tetragonal CoNiSi₄ [P4/mmm], +1.5% (001) biaxial strain
functional: LDA
theoretical band gap E_g: 0.00 eV

B2 SiCo
functional: MACE-MPA-0 (machine-learned potential)
remark: doubtful: the cell is unstable against strain in DFT
longitudinal wave speed c_L in a polycrystal: 7.093 km/s
transverse elastic wave velocity in the polycrystal: 3.043 km/s
Debye temperature from elastic constants: 469.0 K
experimental value: SiCo (P213): Debye temperature 625 K (single crystal, from elastic constants, from measured low-temperature elastic constants)

rhombohedral LuSF [R3̄m]
functional: SevenNet-l3i5 (machine-learned potential)
ΔE_f: -2.99 eV per atom

orthorhombic W₂C (ditungsten carbide) [Pbcn]
functional: PET-OMAD-S (machine-learned potential)
K_0: 329 GPa

tetragonal ordered Hf₀.₇₅Ti₀.₂₅O₂ [I4̄2m]
functional: MACE-MPA-0 (machine-learned potential)
average volume per atom: 11.1 Å³ per atom

monoclinic NbTi₃Si₃Ge [Pm]
functional: PBE
remark: doubtful: it includes the strain energy of another functional's geometry
ΔE_f: -0.45 eV per atom

orthorhombic La₃Sn₄ [Cmcm], uniaxially strained by -2.25% along [010]
functional: MACE-MPA-0 (machine-learned potential)
strain energy: 3.690 meV/atom
uniaxial stress (tension positive): -1.713 GPa

CdI₂ (cadmium iodide), two-dimensional (2D) nanosheet, both in-plane lattice constants changed by -1%
functional: GLLB-SC
remark: doubtful
harmonic average of the effective mass of holes over crystal directions: 0.845 m₀

orthorhombic CsPbI₂Br [Pmmm], input space group Pmmm, No. 47
functional: revPBE+D3
average volume per atom: 47.5 Å³ per atom
experimental value: CsPbI2Br (P21/m): volume 48.16 Å³/atom (295 K, diffraction)

Sc3AlB2N6 [Cm]
functional: LDA
m_e*: 1.77 m₀

trigonal SbAuNiSn [P3m1]
functional: PET-OMat-S (machine-learned potential)
Hill shear modulus: 32.70 GPa
modulus of elasticity (Hill average): 87.64 GPa
C11: 129.7 GPa
C12: 67.69 GPa
C13: 68.77 GPa
C33: 155.7 GPa

Cu2O [Pn-3m], +1% biaxial strain in the (111) plane
functional: PET-MAD-S 1.6 (machine-learned potential)
strain energy: 0.443 meV/atom
⟨σ_∥⟩ (tension positive): 0.505 GPa

MgB2HfO6 [R-3]
functional: MACE-MPA-0 (machine-learned potential)
remark: without LO-TO splitting
highest-frequency Γ mode without LO–TO splitting: 1189 cm-1

h-boron nitride [P6₃/mmc], uniaxially strained by -2% along [112̄0]
functional: LDA
m_e*: 0.52 m₀

trigonal ordered ZnS₀.₅Te₀.₅ [P3m1], P3m1 ordered phase, 25% dissimilar pairs
functional: PBE
average volume per atom: 24.6 Å³ per atom

zinc-blende BP [F-43m], -4.5% biaxial strain in the (111) plane, other dimensions held
functional: GW (G0W0@PBE)
theoretical direct gap E_g,dir: 3.629 eV
experimental value: BP (F-43m): smallest direct gap 4.25 eV (film, photo- and electroreflectance)

trigonal SnO₂ (tin dioxide) [P3₂21]
functional: HSE06@PBE
theoretical band gap E_g: 3.29 eV
experimental value: SnO2 (phase not stated): band gap 3.6 eV (bulk, approximate)

rhombohedral CdPbSSe [R3m]
functional: r2SCAN
remark: doubtful: it includes the strain energy of another functional's geometry
ΔE_f: -0.67 eV per atom

CdZn4Se5 [I-4m2], -2% biaxial strain in the (100) plane
functional: PBEsol
unit-cell parameter c: 28.21 Å
ρ_calc: 5.562 g/cm³
average nearest-neighbor distance ⟨d_NN⟩: 2.441 Å
minimum first-shell distance around Se: 2.418 Å
longest Se bond length in the first coordination shell: 2.596 Å
strain along the (100) plane normal: 1.750 %

tetragonal BiMnO₃ (bismuth manganite) [P4mm]
functional: LDA
remark: doubtful: it includes the strain energy of another functional's geometry
ΔE_f: -1.55 eV per atom

MgLu2O4 [I4/mmm]
functional: MACE-MPA-0 (machine-learned potential)
remark: without LO-TO splitting
highest-frequency Γ mode without LO–TO splitting: 878 cm-1

monoclinic GaAlNAs [Pm]
functional: TPSS
electronic density of states near the Fermi level (within about 0.4 eV): 0.050 states/eV per atom

monoclinic Mn₂P₂O₇ (manganese pyrophosphate) [P2₁/c]
functional: RPBE
remark: not the ground state
harmonic average of the effective mass of holes over crystal directions: 1.616 m₀
maximum local spin moment: 4.573 μB

SrCaGaSbO6 [I-4]
functional: PBEsol
m_e*: 0.33 m₀

orthorhombic ordered Hf₀.₅Zr₀.₅WMo [Imm2]
functional: PET-MAD-S 1.6 (machine-learned potential)
K_0: 173 GPa

cubic WAg [Pm3̄m], pressurized to 4 GPa
functional: rev-vdW-DF2
remark: without LO-TO splitting
highest-frequency Γ mode without LO–TO splitting: 168 cm-1

In4GaAlP6 [Pm], -3% uniaxial strain along [100]
functional: PBE
longest P bond length in the first coordination shell: 2.580 Å
average Poisson strain: 0.803 %

orthorhombic CoAuGe₂ [Pmn2₁], uniaxial [100] strain of -4.5%, laterally clamped
functional: PBE
average nearest-neighbor distance ⟨d_NN⟩: 2.421 Å
minimum first-shell distance around Au: 2.463 Å
longest Au bond length in the first coordination shell: 3.112 Å

hexagonal MoSSe [P6̄m2]
functional: HSE06@PBE
theoretical direct gap E_g,dir: 1.403 eV

trigonal HfSiC₂ [P3m1]
functional: rev-vdW-DF2
harmonic average of the effective mass of holes over crystal directions: 1.081 m₀

trigonal CdZrCSe [P3m1], uniaxially strained by -2% along [0001]
functional: PBE
average Poisson strain: 0.358 %

B2 LuHg
functional: vdW-DF-cx
electronic density of states near the Fermi level (within about 0.2 eV): 0.690 states/eV per atom
average band velocity magnitude at E_F: 5.077 10⁵ m/s